Mn3O5 (space group C2/c) by r2SCAN+U+rVV10 => magnetic moment 1.38 μB/atom
LaPTe (space group Cmmm) by HSE06 => calculated band gap 0.00 eV
D019 Fe$_3$Ge (space group P6$_3$/mmc) by r2SCAN => volume 12.3 Å³/atom [experiment: volume 12.21 Å³/atom (diffraction)]
BaMgMnBi2 (space group Pnma) by r2SCAN => formation energy -0.63 eV/atom
BaRh$_2$GeSb (space group I4mm) by r2SCAN => volume 23.4 Å³/atom
CePtSn (space group P63mc) by r2SCAN => formation energy -1.05 eV/atom
Hg$_5$Te$_2$Br$_{12}$ (space group P1) by r2SCAN+rVV10 => calculated band gap 1.82 eV
LiLaBi2 (space group P4/nmm) by HSE06 => calculated band gap 0.00 eV
(As$_4$S$_5$)(As$_4$OS$_5$) (space group Cm), spin-restricted by r2SCAN+D4 => formation energy -0.18 eV/atom
VO$_2$ (space group Pca2$_1$), u: 7.5, double counting: following, kelvin: 600 by PBEsol+DMFT at 600 K with U = 7.5 eV => magnetic ions' share of the states at the poorer edge of the gap by DMFT, taken as 0 if there is no gap or a wide band sets it 0.0 %
CsSbF6 (space group Fm-3m) by GW (G0W0 from r2SCAN) => calculated band gap 11.49 eV
Na$_2$PtC$_2$ (space group P$\bar{3}$m1) by r2SCAN => density 4.87 g/cm³, energy above competing phases -6 meV/atom, cohesive energy 4.75 eV/atom
BaOs$_4$Sb$_{12}$ skutterudite by r2SCAN+rVV10 => density 9.53 g/cm³, energy above competing phases -28 meV/atom, cohesive energy 4.36 eV/atom, states at Fermi level 0.73 per eV per atom
NaLiCO$_3$ (space group P$\bar{6}$2m) by r2SCAN => density 2.26 g/cm³, energy above competing phases 13 meV/atom, cohesive energy 5.07 eV/atom
LiSr$_2$In (space group Fm$\bar{3}$m) by r2SCAN => density 3.57 g/cm³, energy above competing phases 10 meV/atom, cohesive energy 2.22 eV/atom, states at Fermi level 0.58 per eV per atom
Co$_3$Ni$_2$Be$_4$P (space group R$\bar{3}$m) by r2SCAN => magnetic moment 0.00 μB/atom
Ca$_2$PF (space group Pmmn) by r2SCAN => magnetic moment 0.00 μB/atom
NaOsO$_3$ (space group Pnna) by r2SCAN => magnetic moment 0.00 μB/atom
BaSiF6 (space group R-3m) by HSE06 => calculated band gap 10.04 eV
Cs$_3$Fe$_2$Cl$_9$ (space group P$\bar{3}$m1) by r2SCAN+U+rVV10 => volume 27.5 Å³/atom [experiment: Cs3Fe2Cl9 (P63/mmc): volume 28.79 Å³/atom (diffraction)]
Li$_3$OsIr$_2$ (space group P6$_3$/mmc) by r2SCAN => magnetic moment 0.00 μB/atom
WMoH$_2$Br$_4$ (space group C2/m) by r2SCAN+U => calculated least direct gap 2.95 eV
GdHg$_2$Tl (space group Fm$\bar{3}$m) by r2SCAN => largest atomic moment 7.12 μB, magnetisation 0.00 T, size of the spin polarisation at Fermi level 0.0 %, lead of parallel spins over the best other order -8.9 meV per magnetic atom
TiSCl (space group I$\bar{4}$m2) by r2SCAN => magnetic moment 0.00 μB/atom